Simulation summary

crystal; space group; case; method; remark; result; experimental value
TaNb2V2N5; R3m; -; PBE; -; formation enthalpy -0.94 eV/atom; -
Na₄CoPd; Fmmm; -; PBE; -; "length of lattice vector a 4.472 Å; cell length b 10.54 Å; unit-cell parameter c 23.25 Å"; -
HfVTi₂O₈; Cmm2; under biaxial strain of +1% in the (100) plane; PBEsol; -; "d_max from Hf to its first coordination shell 2.093 Å; ε_⊥ (normal to the (100) plane) -0.533 %"; -
TaSn; P6₃/mmc; -; PBEsol; -; "ρ 9.604 g/cm3; mean nearest-neighbor separation 2.628 Å; length of lattice vector a 4.841 Å; unit-cell parameter c 10.21 Å; mean Ta-site bond distance (CN = 4) 2.680 Å"; -
Ta₃VO₁₀; Pm; under biaxial strain of +2% in the (001) plane; GLLB-SC; -; calculated bandgap energy 2.77 eV; -
ordered Si₀.₅Ge₀.₅; Pmma; under biaxial strain of -1% in the (010) plane; HSE06; doubtful: the step to a band edge, which was taken from another method's bands, may not hold here; calculated bandgap energy 0.91 eV; Si0.5Ge0.5 (alloy, amorphous): optical gap 1.45 eV (film, hydrogenated a-Si,Ge:H, about 50 at.% Ge, glow discharge, Tauc plot)
Zr₂Nb₃CN₄; Immm; -; PBEsol; -; cell volume per atom 11.1 Å³/atom; -
ScCu₂InO₄; P-3m1; -; r2SCAN; -; calculated minimum direct energy gap 1.565 eV; -
zinc-blende GaAs; F-43m; +1% uniaxial strain along [110]; SevenNet-0 (machine-learned potential); -; cell volume per atom 23.9 Å³/atom; unstrained GaAs (F-43m): volume 22.59 Å³/atom (diffraction)
CdSn₅Se₆; Cmm2; uniaxial strain ε = +0.5% along [010]; rVV10; -; "electronic DOS in a window of about ±0.4 eV centered on the Fermi energy 0.179 states/eV per atom; strain energy 0.088 meV/atom; stress along the uniaxial loading direction (positive for tension) 0.230 GPa"; -
HfWTi₂C₄; C2/m; sheared by +5.4% between the [100] and [010] axes; r2SCAN; -; calculated bandgap energy 0.00 eV; -
LaPtAl3; I4mm; -; PET-MAD-S 1.6 (machine-learned potential); -; "elastic stiffness c44 42.57 GPa; ν_H 0.297; longitudinal wave velocity of the polycrystalline aggregate 4.391 km s⁻¹; transverse wave speed c_T in a polycrystalline solid 2.360 km s⁻¹; θ_D from the mean sound velocity 287.1 K"; -
WNbSe2Te2; P3m1; -; PBEsol; doubtful: the average over energy may be far from the value at the Fermi level itself, and can even change the other way; electronic DOS in a window of about ±0.2 eV centered on the Fermi energy 0.587 states/eV per atom; -
La₂WO₆; P2₁2₁2₁; uniaxial strain ε = -1% along [010]; SevenNet-0 (machine-learned potential); -; "strain energy 0.501 meV/atom; stress along the uniaxial loading direction (positive for tension) -1.044 GPa"; -
TiSiO₄; R-3m; at 2 gigapascals; rigid-ion Morse (force field); -; cell volume per atom 19.6 Å³/atom; -
Na₂LiF₃; P-3m1; under biaxial strain of -1% in the (0001) plane; HSE06@PBE; -; calculated minimum direct energy gap 8.860 eV; -